Computed values

[r²SCAN+rVV10] S5Sb2Sr2 (P21/c): calculated a_V (lowest direct gap) = 0.80 eV, K = 30.3 GPa
[r2SCAN] Ag3(PF6)Br2 (C2/m): calculated a_V (lowest direct gap) = 4.01 eV, K = 20.5 GPa
[r²SCAN+U] Ba2Co9O14 (R-3): calculated a_V (lowest direct gap) = -0.08 eV, relative change in magnetic moment per unit volumetric strain, (dM/M)/(dV/V) = 1.81, K = 157 GPa
[r2SCAN] gold scandium sulfide AuScS2 (R-3m): calculated a_V (lowest direct gap) = -0.37 eV, K = 59.5 GPa
[r²SCAN+rVV10] gold aluminum telluride AuAl5Te8 (P-42m): calculated a_V (lowest direct gap) = -2.03 eV, K = 37.2 GPa
[r²SCAN+rVV10] potassium tin antimonide KSnSb (P63mc): calculated a_V (lowest direct gap) = -2.45 eV, K = 25.2 GPa
[r2SCAN] orthorhombic bismuth trifluoride: calculated a_V (lowest direct gap) = -5.72 eV, K = 40.4 GPa
[r²SCAN+U] CuMn5(PO4)4 (P21): calculated a_V (lowest direct gap) = -0.43 eV, relative change in magnetic moment per unit volumetric strain, (dM/M)/(dV/V) = 0.04, K = 71.5 GPa
[r²SCAN+U] Cr2GeO8Sn (C2/m): calculated a_V (lowest direct gap) = -1.10 eV, relative change in magnetic moment per unit volumetric strain, (dM/M)/(dV/V) = 1.41, K = 214 GPa
[r²SCAN+U] BaFe2Nb2O24P6 (R3): calculated a_V (lowest direct gap) = -0.55 eV, relative change in magnetic moment per unit volumetric strain, (dM/M)/(dV/V) = -0.02, K = 55.8 GPa
[r2SCAN] ordered Cs0.5Rb0.5C (Pnma): calculated a_V (lowest direct gap) = 0.06 eV, K = 17.6 GPa
[r²SCAN+U] V3BO6 (Pnma): calculated a_V (lowest direct gap) = 2.37 eV, relative change in magnetic moment per unit volumetric strain, (dM/M)/(dV/V) = 0.17, K = 199 GPa
[r²SCAN+rVV10] AgBi2S6Sb (R3): calculated a_V (lowest direct gap) = -1.60 eV, K = 40.1 GPa
[r2SCAN] sodium calcium rhenium nitride NaCa2ReN4 (Pmn21): calculated a_V (lowest direct gap) = 0.04 eV, K = 50.8 GPa
[r2SCAN] ordered Ge0.5Si0.5O2 (I-4): calculated a_V (lowest direct gap) = -2.80 eV, K = 26.9 GPa
[r²SCAN+U] CuFe5O24P6 (R3): calculated a_V (lowest direct gap) = -2.74 eV, relative change in magnetic moment per unit volumetric strain, (dM/M)/(dV/V) = 0.02, K = 151 GPa
[r²SCAN+rVV10] molybdenum disulfide (P-6m2): calculated a_V (lowest direct gap) = -0.84 eV, K = 29.7 GPa [measured: MoS2 (P63/mmc): bulk modulus 53.4 GPa (powder, energy-dispersive synchrotron XRD in a diamond anvil cell)]
[r2SCAN] Ag6PdF8 (P-31m): calculated a_V (lowest direct gap) = 1.47 eV, relative change in magnetic moment per unit volumetric strain, (dM/M)/(dV/V) = 0.09, K = 53.5 GPa
[r²SCAN+U] Sr2NiMoO6 (Fm-3m): calculated a_V (lowest direct gap) = 2.82 eV, relative change in magnetic moment per unit volumetric strain, (dM/M)/(dV/V) = -0.02, K = 155 GPa
[r²SCAN+U+rVV10] Sn2VF8 (C2/m): calculated a_V (lowest direct gap) = 1.72 eV, relative change in magnetic moment per unit volumetric strain, (dM/M)/(dV/V) = -0.01, K = 27.6 GPa
[r²SCAN+rVV10] C14H10N6 (P-1): calculated a_V (lowest direct gap) = 0.51 eV, K = 13.1 GPa
[r2SCAN] Ag2W2O7 (P-1): calculated a_V (lowest direct gap) = 1.34 eV, K = 55.6 GPa
[r2SCAN] RbLaSi(CN2)4 (I-4): calculated a_V (lowest direct gap) = -6.58 eV, K = 19.9 GPa
[r²SCAN+U] CrO3Si (C2/c): calculated a_V (lowest direct gap) = 5.88 eV, relative change in magnetic moment per unit volumetric strain, (dM/M)/(dV/V) = 0.06, K = 82.5 GPa